DFT results

YMnFeSi2 [F222], at 3 GPa
functional: PBEsol
density of states within about 0.4 eV of the Fermi level: 0.744 states/eV per atom
spin polarisation near the Fermi level: -35.30 %
largest spin moment on one atom: 1.786 μB

SrCaCu4O4 [I-4m2], +2.25% shear strain between [100] and [001]
functional: HSE06
remark: doubtful: the cells may differ in a second way, such as a distortion that only some of them made, so their differences needn't come from the stated change
shortest distance from Ca to its first shell of neighbours: 2.296 Å
longest distance from Ca to its first shell of neighbours: 2.301 Å

ordered WGe$_{0.5}$Sn$_{1.5}$ [Cm], strained +6.75% in shear between [010] and [001]
functional: revTPSS
density of states within about 0.2 eV of the Fermi level: 0.275 states/eV per atom

Y$_2$LuScS$_6$ [C2/m]
functional: r²SCAN
hole mass (harmonic mean over directions): 0.652 m_e

C$_{14}$H$_{16}$Ag$_2$N$_6$O$_8$ [P$\bar{1}$]
functional: rVV10
lowest optical phonon at the zone centre (negative if imaginary): -41.72 cm⁻¹

MgSi12, sheet
functional: PBEsol
energy of formation: 0.62 eV per atom

W2Mo2CrC5 [Cm]
functional: r²SCAN
calculated band gap: 0.00 eV

ordered Sr$_{0.5}$Ca$_{0.5}$PdAl$_2$Si [C2], (100)-plane biaxial strain: -1.2%
functional: r²SCAN
volume: 18.8 Å³ per atom

NaAc2FeO6 [Fm-3m]
functional: r²SCAN+rVV10
remark: not the ground state
net moment: 0.30 μB per atom

ordered PbZnSe$_{1.75}$Te$_{0.25}$ [P3m1]
functional: HSE06
calculated smallest direct gap: 1.061 eV

CrCo2Ge [P4/mmm], -1.6% biaxial strain in the (110) plane
functional: PBEsol
lattice constant a: 3.938 Å
lattice constant c: 2.923 Å
density: 8.889 g/cm³
mean distance to the nearest neighbour: 2.452 Å
shortest distance from Co to its first shell of neighbours: 2.452 Å
longest distance from Co to its first shell of neighbours: 2.923 Å

CoF2 [Pa-3], spins parallel
functional: r²SCAN-L
net moment: 1.00 μB per atom

HgTe [P6$_4$22]
functional: vdW-DF2
density of states within about 0.2 eV of the Fermi level: 0.095 states/eV per atom

Bi$_2$RuTiO$_6$ [R$\bar{3}$m], under 6 GPa pressure
functional: r²SCAN
volume: 12.3 Å³ per atom

CaIr$_2$Pb$_7$ [I4/mmm], same cell size and shape as CaIr$_2$In$_7$
functional: PET-OMat-S (machine-learned potential)
bulk modulus: 111 GPa

ZnMnF$_6$ [P312]
functional: MACE-MPA-0 (machine-learned potential)
remark: without LO-TO splitting
top optical phonon: 548 cm⁻¹

AgMg$_5$ [I4/mcm]
functional: PBEsol
energy of formation: -0.02 eV per atom

ordered Hf$_3$Zr$_{0.5}$Ti$_{0.5}$N [P4/mmm], P4/mmm atomic arrangement with 67% mixed pairs
functional: HSE06
remark: doubtful: it includes the strain energy of another functional's geometry
energy relative to the Fm-3m order: -5.206 meV/atom

W$_2$Pt$_2$AlCu [P2$_1$/m]
functional: EAM (force field)
volume: 15.3 Å³ per atom

LiLuS$_2$ [R$\bar{3}$m]
functional: SCAN
remark: doubtful: it includes the strain energy of another functional's geometry
energy of formation: -2.11 eV per atom

Pt$_3$Pd$_2$In [Fddd], (001)-plane biaxial strain: -3%
functional: PET-OMAD-S (machine-learned potential)
energy relative to the unstrained cell: 24.16 meV/atom
mean in-plane stress, positive in tension: -7.862 GPa

ZrTa$_3$C$_4$ [Pm$\bar{3}$m]
functional: PET-MAD-S 1.6 (machine-learned potential)
volume: 11.6 Å³ per atom

UIrAl [P-62m]
functional: optPBE-vdW
net moment: 0.57 μB per atom
experiment: saturation moment per atom 0.32 μB (magnetization)

Co$_4$Pt$_5$In [P4/mmm]
functional: PBEsol
calculated band gap: 0.00 eV